Simulation summary

| Compound | Symmetry | System | Functional | Remark | Volume [Å³/atom] | measured |
|---|---|---|---|---|---|---|
| Ca2PdAu | Fm-3m | -0.5% biaxial strain in the (110) plane | PBEsol | - | 21.7 | - |
| Ta5Pd | Cmmm | - | PET-OMAD-S (machine-learned potential) | - | 17.1 | - |
| rhombohedral ordered Ge0.125Si0.875C | #160 | - | LDA | - | 10.3 | - |
| tetragonal BaBiIO2 | #107 | - | MACE-MPA-0 (machine-learned potential) | - | 25.0 | BaBiIO2 (Cmcm): volume 24.69 Å³/atom (diffraction) |
| monoclinic Au2Na2Te4Th | #12 | - | PBEsol | doubtful | 29.5 | - |
| rhombohedral CsPt2Se3 | #166 | - | r2SCAN | - | 28.9 | - |
| Sc2BiSbO8 | Cmmm | - | PET-OMAD-S (machine-learned potential) | - | 12.4 | - |
| D022 tantalum trialuminide | #139 | - | r2SCAN-L | - | 15.6 | volume 15.75 Å³/atom (293 K, diffraction) |
| cubic AlF6Y | #225 | +3% biaxial strain in the (001) plane | PET-OMat-S (machine-learned potential) | - | 17.0 | - |
| rhombohedral BrCl2K | #166 | - | r2SCAN | - | 40.2 | - |
| stannite-type Cu2HgSiTe4 | - | +0.8% uniaxial strain along [100] | PBE0+SOC | - | 28.2 | - |
| tetragonal IrO5W | #107 | - | r2SCAN | - | 17.6 | - |